We ran hybrid DFT (HSE06) on Ba3SrFe2Se9 [P3m1] (at 1.5 GPa) (remark: not the ground state) and found that its cell volume per atom is 28.6 A^3/atom.
When LaSH [P-6m2] is calculated with MACE-MPA-0 (machine-learned potential), the cell volume per atom is 18.3 A^3/atom.
We ran MACE-MPA-0 (machine-learned potential) on LiCuSO4 [I-4] and found that its cell volume per atom is 12.8 A^3/atom.
When Sr2CN2Cl2 [P-3m1] is calculated with DFT (PBEsol), the cell volume per atom is 23.3 A^3/atom. In experiments on Sr2CN2Cl2 (C2/m), the volume is 20.98 Å³/atom (diffraction).
We ran PET-OMat-S (machine-learned potential) on Rh3Co2 [Cmmm] and found that its cell volume per atom is 13.0 A^3/atom.
We ran DFT (r2SCAN) on Ta2Re4W [C2/m] and found that its cell volume per atom is 15.7 A^3/atom.
We ran HSE06+D3 on C4H4O2 [P-1] (at 1 GPa) and found that its cell volume per atom is 9.4 A^3/atom. As measured, C4H4O2 (P-1) at ambient pressure has a volume of 9.67 Å³/atom (298 K, diffraction).
When Sc2Au2Zn3 [C2/m] is calculated with DFT (PBEsol), the cell volume per atom is 17.2 A^3/atom.
When CBrN [Pmmn] (at 1.5 GPa) is calculated with r2SCAN+D3(BJ), the cell volume per atom is 19.3 A^3/atom.
We ran DFT (PBEsol) on Ti2FePd9 [P4/mmm] and found that its cell volume per atom is 14.3 A^3/atom.
When Pd3PtNi6 [Cm] (Cm order with 41% unlike pairs) is calculated with EAM (force field), the cell volume per atom is 12.5 A^3/atom.
When AuPbSb [F-43m] is calculated with OFR2, the cell volume per atom is 26.7 A^3/atom.
When Ga2GeO5 [C2/c] is calculated with DFT (r2SCAN), the cell volume per atom is 11.2 A^3/atom.
When Ni3Pt4Cu [P4/mmm] (+3% uniaxial strain along [001]) is calculated with DFT (r2SCAN) (remark: doubtful), the cell volume per atom is 13.3 A^3/atom.
We ran PET-OMAD-S (machine-learned potential) on Rb2ZnS2 [Ibam] and found that its cell volume per atom is 28.1 A^3/atom.
When RbPtO6I [P-31c] is calculated with DFT (PBEsol), the cell volume per atom is 16.5 A^3/atom.
We ran vdW-DF2 on Ti3Mo4 [I4/mmm] (at 5 GPa) and found that its cell volume per atom is 16.5 A^3/atom.
When Sr2Pd4As3Bi [P-4m2] is calculated with PET-MAD-S 1.6 (machine-learned potential), the cell volume per atom is 21.2 A^3/atom.
When BeCu2PbSe4 [C2] is calculated with DFT (r2SCAN), the cell volume per atom is 22.3 A^3/atom.
We ran DFT (LDA) on MgSr [Pm-3m] and found that its cell volume per atom is 33.5 A^3/atom.
We ran TM on Sc3Pd2Al3Ga [P-6] and found that its cell volume per atom is 17.5 A^3/atom.
We ran DFT (PBEsol) on MoCo3Pt4 [I4/mmm] and found that its cell volume per atom is 13.4 A^3/atom.
When Y2SnTe4 [Cm] (at 1 GPa) is calculated with hybrid DFT (HSE06), the cell volume per atom is 34.0 A^3/atom.
When NiO [Fm-3m] (no spin) is calculated with DFT (PBEsol), the cell volume per atom is 8.6 A^3/atom. Experimentally, NiO (Fm-3m) has a volume of 9.12 Å³/atom (diffraction).
When Ti2Ru [P-3m1] is calculated with r2SCAN+rVV10, the cell volume per atom is 15.1 A^3/atom.
When BeHg3S4 [I-42m] is calculated with DFT (r2SCAN), the cell volume per atom is 22.5 A^3/atom.
When Hf2TiVO8 [Imm2] is calculated with SevenNet-l3i5 (machine-learned potential), the cell volume per atom is 11.6 A^3/atom.
We ran revTPSS on Ga2BN3 [Imm2] (at 7.5 GPa) and found that its cell volume per atom is 9.1 A^3/atom.
We ran DFT (PBEsol) on ScLuO3 [R-3c] and found that its cell volume per atom is 13.2 A^3/atom.
We ran DFT (PBEsol) on CdIn2SnAs3P [P1] and found that its cell volume per atom is 27.4 A^3/atom.
When Bi5SeS4 [Immm] is calculated with DFT (r2SCAN), the cell volume per atom is 25.8 A^3/atom.
When W2Pt2S3Se5 [Pm] is calculated with r2SCAN+rVV10, the cell volume per atom is 20.6 A^3/atom.